Simulation summary

Within HSE06 hybrid DFT, ilmenite-type sodium niobate is found to have a theoretical direct band gap of 5.66 eV and a theoretical band gap with SOC of 5.66 eV. Experimentally, NaNbO3 (Pbcm) has a smallest direct gap of 4.45 eV (295 K, spectroscopic ellipsometry) and a band gap of 3.4 eV (approximate typical value). Within HSE06 hybrid DFT, Ba2Si3O8 (P21) is found to have a theoretical direct band gap of 6.28 eV and a theoretical band gap with SOC of 6.28 eV. Within r²SCAN+U, BaSrCoUO$_6$ (P$\bar{1}$) is found to have a shear modulus G of 43 GPa and a Young's modulus of 116 GPa. Within r2SCAN meta-GGA, CsBaSr$_2$Ge$_4$ (Pmmn) is found to have a formation energy from the elements of -0.56 eV/atom. Within r2SCAN meta-GGA, TbBeP(10$\bar{1}$3) (P6$_3$/mmc) is found to have a work function Φ of 3.51 eV. SrCu$_2$SiSe$_4$ (I222) was studied in r²SCANh, where its theoretical bandgap energy equals 1.32 eV. C49 hafnium disilicide(001) was studied in r2SCAN meta-GGA, where its surface energy σ equals 1.51 J m⁻². Within BEEF-vdW, the H interstitial in Ca$_6$MgCu$_{22}$ (Fm$\bar{3}$m) (remark: in a cell of 29 atoms) is found to have a binding energy for single-H insertion of 0.72 eV and a ΔV on adding one H atom of -5.2 Å^3. C on the N site in HfZrN$_2$Cl$_2$ (R3m) was studied in the study of a defect (r²SCAN+rVV10, along one configuration coordinate), where its acceptor emission bandwidth at RT equals 0.44 eV and its Huang-Rhys factor of the defect equals 9.4. ordered Cd$_{0.5}$Zn$_{0.5}$Te (P$\bar{4}$m2) was studied in HSEsol, where its theoretical bandgap energy equals 1.75 eV. Within r2SCAN meta-GGA, Zn2Ga2O5 (Cmcm) is found to have a formation energy from the elements of -1.83 eV/atom. Within r²SCANh, B3 aluminum antimonide is found to have a cell volume per atom of 29.3 Å3/atom. As measured, it has a volume of 28.86 Å³/atom (diffraction).